First-principles data

r2SCAN gives BMnW (Cmcm) a modulus of rigidity of 148 GPa and an elastic modulus (E) of 354 GPa.
r2SCAN gives CN2Ti2V (I4/mmm) (non-spin-polarized) a modulus of rigidity of 207 GPa and an elastic modulus (E) of 504 GPa.
r2SCAN+rVV10 predicts that Tl2Te (P63/mmc) has a modulus of rigidity of 7 GPa and an elastic modulus (E) of 19 GPa.
r2SCAN gives FeGeNb (P-62m) a modulus of rigidity of 86 GPa and an elastic modulus (E) of 221 GPa.
r2SCAN gives Au (Fm-3m) a modulus of rigidity of 19 GPa and an elastic modulus (E) of 53 GPa. In the lab, Au (Fm-3m) shows a shear modulus of 28 GPa (hard) and a Young's modulus of 77 GPa (298 K, commercially pure).
r2SCAN gives ZnP2S6 (I-42d) a modulus of rigidity of 18 GPa and an elastic modulus (E) of 43 GPa.
r2SCAN predicts that CoLiTe (F-43m) has a modulus of rigidity of 16 GPa and an elastic modulus (E) of 43 GPa.
r2SCAN gives As3Ca2Fe2P (Pm) a modulus of rigidity of 44 GPa and an elastic modulus (E) of 107 GPa.
r2SCAN+rVV10 predicts that GaInS4Zn (P21/m) has a modulus of rigidity of 25 GPa and an elastic modulus (E) of 64 GPa.
r2SCAN gives MnRh2Sc2Ti (P-3m1) a modulus of rigidity of 40 GPa and an elastic modulus (E) of 109 GPa.
r2SCAN+U predicts that Cu2FeO6Sc2 (P2/m) has a modulus of rigidity of 47 GPa and an elastic modulus (E) of 128 GPa.
r2SCAN+U gives MnO4Ru (I41md) a modulus of rigidity of 114 GPa and an elastic modulus (E) of 294 GPa.
r2SCAN+U gives CeMnCl6 (P2/c) a modulus of rigidity of 13 GPa and an elastic modulus (E) of 32 GPa.
r2SCAN gives Hf2N4V (Fd-3m) a modulus of rigidity of 121 GPa and an elastic modulus (E) of 312 GPa.
r2SCAN gives Fe2SiO4 (R3m) a modulus of rigidity of 79 GPa and an elastic modulus (E) of 209 GPa. As measured, Fe2SiO4 (Pnma) has a shear modulus of 50.9 GPa (ultrasonic resonance) and a Young's modulus of 141 GPa (296 K, from the bulk modulus and Poisson's ratio measured by Chung).
r2SCAN+U gives F3Mn (I41/a) a modulus of rigidity of 27 GPa and an elastic modulus (E) of 68 GPa.
r2SCAN predicts that NV (P63/mmc) has a modulus of rigidity of 228.3 GPa and an elastic modulus (E) of 536 GPa. In experiments on NV (NaCl type, Fm-3m), the shear modulus is 142 GPa. In experiments on NV (cubic, Fm-3m), the Young's modulus is 380 GPa (298 K).
r2SCAN predicts that GeSc2Te (R-3m) has a modulus of rigidity of 45 GPa and an elastic modulus (E) of 113 GPa.
r2SCAN predicts that YMnCoSi2 (P4/nmm) has a modulus of rigidity of 91 GPa and an elastic modulus (E) of 218 GPa.
r2SCAN predicts that FeNb5O14 (C2/m) has a modulus of rigidity of 51 GPa and an elastic modulus (E) of 137 GPa.
r2SCAN predicts that Ir2MgYZn2 (Imm2) has a modulus of rigidity of 59 GPa and an elastic modulus (E) of 155 GPa.
r2SCAN predicts that C4Mo3Ti (R-3m) has a modulus of rigidity of 235 GPa and an elastic modulus (E) of 572 GPa.
r2SCAN predicts that B1 AsSc (non-spin-polarized) has a modulus of rigidity of 61.4 GPa and an elastic modulus (E) of 151 GPa.
r2SCAN+U gives FOV (P2/m) a modulus of rigidity of 74 GPa and an elastic modulus (E) of 195 GPa.
r2SCAN gives GaTc3O12 (R3) (no spin) a modulus of rigidity of 52.4 GPa and an elastic modulus (E) of 124 GPa.
r2SCAN gives Pt3U (Pm-3m) a modulus of rigidity of 60 GPa and an elastic modulus (E) of 164 GPa.
r2SCAN gives NTi6 (R-3) a modulus of rigidity of 55 GPa and an elastic modulus (E) of 146 GPa.
r2SCAN gives Br2CaCl4Gd2NaO5Y3 (Cm) a modulus of rigidity of 18 GPa and an elastic modulus (E) of 46 GPa.
r2SCAN gives Li5CuO3 (P3m1) a modulus of rigidity of 58 GPa and an elastic modulus (E) of 143 GPa.
PBEsol predicts that GeLa2Ru3 (R-3m) has a modulus of rigidity of 33 GPa and an elastic modulus (E) of 93 GPa.
r2SCAN+U gives Cu2O6OsTa (R-3) a modulus of rigidity of 82 GPa and an elastic modulus (E) of 221 GPa.
r2SCAN predicts that IrReTi2 (P4/mmm) has a modulus of rigidity of 120 GPa and an elastic modulus (E) of 310 GPa.